Task: estimate the PW91 result for Pb2CGe [P3m1].
Answer: DOS within ~0.2 eV of EF 0.404 states/eV per atom and Fermi velocity averaged over the Fermi surface 4.099 10⁵ m/s

When unstrained ThC (Fm-3m) is measured, the bulk modulus is 125 GPa.
Q: What does r²SCAN give for ThC [Fm-3m] (on the lattice of ThN)?
A: The bulk modulus B0 is 190 GPa.

Task: estimate the LDA result for KScH2F2 [R3m].
Answer: calculated band gap 3.16 eV

Q: What does revPBE give for ordered AlP0.75As0.25 [Cm] (-3.6% uniaxial strain along [010], other dimensions held)?
A: The directional harmonic mean hole mass ⟨1/mh*⟩⁻¹ is 0.334 m₀.

Task: estimate the r²SCAN+rVV10 result for CdO [P3121] (on the lattice of HgO) (remark: doubtful).
Answer: DOS within ~0.4 eV of EF 0.027 states/eV per atom

Q: What does PBE give for Zr2SnBaO6 [I-42m]?
A: The density is 6.066 g cm⁻³, the mean nearest-neighbour (NN) spacing is 2.235 Å, the unit-cell edge length a is 5.884 Å, the lattice parameter c is 8.453 Å and the ⟨dNN⟩ (Sn site, 8-fold coordination) is 2.786 Å.

Task: estimate the HSEsol result for Ni3Pb2S2 [R-3m].
Answer: calculated band gap 0.00 eV

Experimentally, CsTlF3 (Fm-3m) has a = 9.545 Å (synchrotron powder XRD).
Q: What does PBE give for CsTlF3 [Fm-3m]?
A: The unit-cell edge length a is 9.735 Å, the density is 5.677 g cm⁻³, the mean nearest-neighbour (NN) spacing is 2.499 Å, the d_min(F–first shell) is 2.204 Å and the distance from fluorine to the furthest atom in its first coordination sphere is 2.204 Å.

Q: What does PBE give for CuBiNb2O6 [Pmm2] (remark: doubtful: it includes the strain energy of another functional's geometry)?
A: The enthalpy of formation is -1.77 eV per atom.

Q: What does WC give for In2SeS [R3m] (+2.25% shear strain between [1-100] and [0001])?
A: The calculated direct gap Eg,dir is 0.358 eV.

Q: What does PET-OMat-S (machine-learned potential) give for SiZrO4 [P21/c] (at 3 GPa)?
A: The relative enthalpy ΔH vs. the P-4m2 polymorph is -325.9 meV atom⁻¹.

Q: What does PBEsol give for AuAgPdSn [P3m1]?
A: The volume per atom is 20.3 Å3/atom.

Task: estimate the PET-OMat-S (machine-learned potential) result for Pt3Co3Fe2 [P-4m2] (+3% shear strain between [001] and [100]).
Answer: E_strain 5.256 meV atom⁻¹ and τ 4.407 GPa

Task: estimate the GFN1-xTB (tight binding) result for TiVCN [R3m] (+1.2% uniaxial strain along [0001]).
Answer: volume per atom 8.8 Å3/atom

Q: What does PBE give for BeB12C2 [R-3m]?
A: The DOS within ~0.4 eV of EF is 0.198 states/eV per atom.

Task: estimate the rev-vdW-DF2 result for NbScBa2O6 [P4/mmm].
Answer: directional harmonic mean hole mass ⟨1/mh*⟩⁻¹ 1.569 m₀

Task: estimate the PBEsol result for WTaCSi [R3m].
Answer: DOS within ~0.2 eV of EF 0.710 states/eV per atom and Fermi velocity averaged over the Fermi surface 4.288 10⁵ m/s

Task: estimate the PBEsol+D3(BJ) result for AlN [F-43m] (-0.75% uniaxial strain along [111]).
Answer: E_strain 0.760 meV atom⁻¹ and uniaxial stress (tension positive) -3.127 GPa

Q: What does WC give for ordered Cd0.4Zn0.6S0.6Se0.4 [R3m]?
A: The enthalpy of formation is -0.63 eV per atom.

Q: What does mBJ give for CuSrF3 [P2/m]?
A: The calculated band gap is 2.99 eV.

Task: estimate the HSE06@PBE result for ordered Mg0.25Zn0.75F2 [Immm].
Answer: calculated direct gap Eg,dir 6.861 eV

Q: What does WC give for Y4Se3 [R-3m]?
A: The enthalpy of formation is -1.63 eV per atom.

Task: estimate the PBEsol result for Co3Mn [Pm-3m].
Answer: density 9.467 g cm⁻³, mean nearest-neighbour (NN) spacing 2.431 Å, unit-cell edge length a 3.438 Å and ⟨dNN⟩ (Mn site, 12-fold coordination) 2.431 Å

Q: What does PET-MAD-S 1.6 (machine-learned potential) give for BaZrS3 [P63/mmc]?
A: The enthalpy of formation is -2.11 eV per atom.